Computed values

Task: estimate the PBEsol result for the (20-25) surface of MoB3 in R-3m.
Answer: vacuum work function 4.9 eV

Q: What does r2SCAN, against HSE06's band edges give for a Mn-on-Hf substitution in tetragonal strontium hafnium oxide in #140?
A: The donor ionisation energy (EC − ED) is 4.93 eV, the defect acceptor level above the valence band edge is 3.01 eV and the trap depth of the deepest defect level, relative to the nearest band edge is 2.71 eV.

Task: estimate the a learned potential, on slabs that it relaxed and DFT didn't result for Y4SnN3 in P63/mmc.
Answer: weighted surface energy ⟨γ⟩ from the Wulff construction (slabs optimised with an ML potential, not with DFT) 1.689 J m⁻², surface area share of the dominant form in the equilibrium morphology (slabs relaxed by ML potential, not DFT) 52 %, flatness of the Wulff polyhedron based on surface slabs relaxed only with a machine-learned force field 1, Wulff shape elongation (MLIP-relaxed slabs, no DFT relaxation) 1.15 and sphericity Ψ of the Wulff construction from slabs optimized with a machine-learned interatomic potential and not with DFT 0.96

Q: What does r2SCAN give for the (112) surface of tetragonal Ta2Si (ditantalum silicide) in #140?
A: The ΔE_H* (r2SCAN) is -1.35 eV, the ΔE_OH* (r2SCAN) is -2.497 eV and the atomic hydrogen adsorption energy minus OH adsorption energy from the r²SCAN meta-GGA is 1.15 eV.

Task: estimate the r2SCAN+rVV10 result for tetragonal Hg4MnTe4S in #82.
Answer: ΔEf -0.2 eV per atom

Task: estimate the HSE06 result for monoclinic Ga5As3Te3 in #7.
Answer: calculated Eg 0.7 eV

Task: estimate the r2SCAN result for orthorhombic MnFe6Al5 in #65.
Answer: shear modulus of elasticity 59 GPa and Young's modulus (Y) 147 GPa

Q: What does derived from HSE06, and from the study of self-trapping (r2SCAN, with the carrier's self-interaction removed), with any spin-orbit correction give for monoclinic YS2 (yttrium disulfide) in #12?
A: The calculated energy gap, corrected for any spin-orbit coupling, minus the depth of the self-trapped hole (STH) state measured from the VBM is 2.17 eV.

Task: estimate the r2SCAN result for the (11-21) surface of trigonal Sr2VCl6 in #150 (remark: may be polar).
Answer: surface energy per unit area 0.4 J m⁻²

Q: What does DD-RSH-CAM give for TiS3 in P21/m?
A: The calculated Eg is 1.2 eV.
Measurements on TiS3 (P21/m) find an optical gap of 1.0 eV (rounded literature value).

Task: estimate the r2SCANh result for SrHg7Zn8S16 in P1.
Answer: atomic volume 23 Å³/atom

Task: estimate the r2SCAN result for rhombohedral Sc2Zr5O13 in #146.
Answer: ρ 5.48 g cm⁻³, energy above the convex hull of competing phases 42 meV/atom and cohesive energy per atom 7.40 eV per atom
As measured, Sc2Zr5O13 (R-3) has a density of 5420 kg/m³.

Q: What does r2SCAN+rVV10 give for LaGaSe2 in R-3m?
A: The ΔEf is -1.4 eV per atom.

Q: What does r2SCAN give for the (001) surface of triclinic TiBe8Sn7As12P4 in #1 (remark: may be polar)?
A: The surface energy per unit area is 0.9 J m⁻².

Task: estimate the r2SCAN+rVV10 result for orthorhombic Ho3CoO6 in #36.
Answer: atomic volume 13 Å³/atom

Q: What does HSE06 give for rhombohedral Li2HfI6 in #148?
A: The calculated direct band gap is 3.16 eV.

Task: estimate the r2SCAN result for cubic PrMg in #221.
Answer: atomic volume 30 Å³/atom
Measurements on PrMg (Pm-3m) find a volume of 29.32 Å³/atom (diffraction).

Task: estimate the r2SCAN result for orthorhombic Co3Be5 in #65.
Answer: ρ 5.55 g cm⁻³, energy above the convex hull of competing phases -5 meV/atom, cohesive energy per atom 4.37 eV per atom and D(EF) 0.20 per eV per atom

Q: What does HSEsol give for triclinic NiGa14AlO24 in #1?
A: The ρ is 5.93 g cm⁻³ and the energy above the convex hull of competing phases is 24 meV/atom.

Task: estimate the r2SCAN result for rhombohedral InZr4S8 in #166.
Answer: bulk modulus K 23 GPa

Task: estimate the r2SCAN result for monoclinic CaMg2F6 in #12.
Answer: net magnetization 0.0 μ_B/atom

Task: estimate the r2SCAN result for the (0001) surface of hexagonal NdPdSb in #194.
Answer: surface energy per unit area 1.2 J m⁻²

Task: estimate the r2SCAN+rVV10 result for AgInS2 in Pna21.
Answer: ρ 4.91 g cm⁻³, energy above the convex hull of competing phases -10 meV/atom and cohesive energy per atom 3.53 eV per atom
As measured, AgInS2 (chalcopyrite, I-42d) has a density of 5 g/cm³ (X-ray).

Task: estimate the r2SCAN result for monoclinic Zr27Ti9CN35 in #8 (non-spin-polarized).
Answer: atomic volume 11 Å³/atom